Computed values

Compound & Symmetry & Case & Functional & Remark & Result & observed \\
\hline
HfTi5C5 (hafnium titanium carbide) & C2/m, monoclinic & - & r²SCAN & - & bulk modulus 220 GPa & - \\
Mg2Ga2Te5 (magnesium gallium telluride) & P-3m1, trigonal & - & optB86b-vdW & - & formation energy -0.53 eV/atom & - \\
strontium azide & Fddd, orthorhombic & - & HSE & - & calculated band gap 5.00 eV & - \\
Mg5P8 & C2/m & - & r²SCAN & - & bulk modulus 67 GPa & - \\
pentacalcium trialuminate & Cmc2_1, orthorhombic & - & diffusion Monte Carlo on cohesion (with LDA's fixed nodes) & - & cohesive energy by diffusion Monte Carlo 6.14 eV per atom & - \\
Tl4Ni7P6O24 & Cm, monoclinic & - & r2SCAN+U & - & magnetic moment 0.00 μB/atom & - \\
Ca4N2S & Cmcm & - & r2SCAN+rVV10 & - & formation energy -1.41 eV/atom & - \\
intermetallic CoZnGa & P4/nmm, tetragonal & j: 0.2, double counting: fixed, bands: pbesol, kelvin: 600 & PBEsol+DMFT at 600 K with J = 0.2 eV and a fixed double counting & - & magnetic ions' share of the states at the poorer edge of the gap by DMFT, taken as 0 if there is no gap or a wide band sets it 0.00 % & - \\
wurtzite lithium iodide & - & - & r²SCAN & - & density 3.37 g/cm³; energy above competing phases -951 meV/atom; cohesive energy 2.81 eV/atom & LiI (Fm-3m): density = 4.06 g/cm³ (298 K), cohesive energy = 536.62 kJ/mol, or 2.7808 eV per atom (298 K) \\
NaInTe2 (sodium indium telluride) & I4/mcm, tetragonal & - & r2SCAN+rVV10 & - & formation energy -0.73 eV/atom & - \\
LaFe4P12 (lanthanum iron phosphide) & Im-3, cubic & - & r²SCAN & - & magnetic moment 0.00 μB/atom & - \\
Sc2MoO10Te2 & P2_1/c, monoclinic & - & HSE & - & calculated band gap 4.12 eV & - \\
Sc2In & P63/mmc & - & r²SCAN & the magnetic order is undecided & largest atomic moment 0.42 μB; magnetisation 0.16 T; size of the spin polarisation at Fermi level 81 %; lead of parallel spins over the best other order 1 meV per magnetic atom & - \\
Zr3Fe4Ge4 (zirconium iron germanide) & Immm, orthorhombic & - & r²SCAN & - & volume 15.7 Å³/atom & - \\
Fe5Ge (iron germanide) & P-3m1, trigonal & (10-12)-oriented surface & r²SCAN & - & surface energy 2.16 J/m2 & - \\
Y2PtSi2 (yttrium platinum silicide) & C2/m, monoclinic & - & r²SCAN & - & largest atomic moment 0.15 μB; magnetisation 0.06 T; size of the spin polarisation at Fermi level 49 % & - \\
half-Heusler ZrIrAs & F-43m & - & r²SCAN & - & formation energy -1.06 eV/atom & - \\
actinium oxyfluoride & F-43m, cubic & - & DD-r2SCANH with spin-orbit coupling & - & excess of the least direct gap over the band gap by DD-r2SCANH 0.75 eV & - \\
Ta9O25P & I-4, tetragonal & - & r²SCAN & - & density 7.32 g/cm³; energy above competing phases -10 meV/atom; cohesive energy 7.22 eV/atom & - \\
ordered Mg0.5Zn0.5Se & P-4m2, tetragonal & - & r2SCAN+rVV10 & - & shear modulus 22 GPa; Young's modulus 58.1 GPa & - \\
Al2MgGeN4 & Pmn2_1, orthorhombic & - & AFQMC on cohesion (against r2SCAN) & - & correction by AFQMC to the cohesive energy 0.04 eV per atom & - \\
NaNi4P3 (sodium nickel phosphide) & P4/mmm, tetragonal & - & r²SCAN & - & volume 12.8 Å³/atom & - \\
Cu2CdSnSe3S & Cm & - & r²SCAN & - & bulk modulus 63 GPa & - \\
ordered BeGe0.5Si0.5N2 & Pc, monoclinic & - & HSE & - & calculated band gap 6.07 eV & - \\
B2 zirconium cobalt & - & - & r²SCAN & - & volume 16.5 Å³/atom & volume = 16.09 Å³/atom (diffraction) \\
YMnSi & Pnma & - & r²SCAN & - & magnetisation μ0M in r2SCAN 0.00 T & - \\
orthorhombic rhodium germanide & - & (1 0 1)-oriented surface & r²SCAN & - & work function 4.86 eV & - \\
intermetallic MoZnAl2 & I4/mmm, tetragonal & (1 0 1)-oriented surface & r²SCAN & - & work function 4.64 eV & - \\
Cs2PtH6 (cesium platinum hydride) & Fm-3m, cubic & - & r²SCAN & - & energy to give off H2 0.87 eV per molecule; mass that the first step gives off as H2 0.43 % & - \\
ZnWO4 & P2/c & - & r²SCAN & - & density 7.91 g/cm³; energy above competing phases -54 meV/atom; cohesive energy 5.61 eV/atom & density = 7.87 g/cm³ \\
Rb2GeTe4 & P21/c & - & HSEsol & - & magnetic moment 0.00 μB/atom & - \\
CoV3O8 (cobalt vanadium oxide) & Iba2, orthorhombic & - & r2SCAN+U & the magnetic order is undecided & largest atomic moment 2.56 μB; magnetisation 0.00 T; lead of parallel spins over the best other order 0.0 meV per magnetic atom & CoV3O8 (alpha, orthorhombic Ibam): ordered moment = 3.53 μB (for Co, 5 K, single crystal neutron diffraction) \\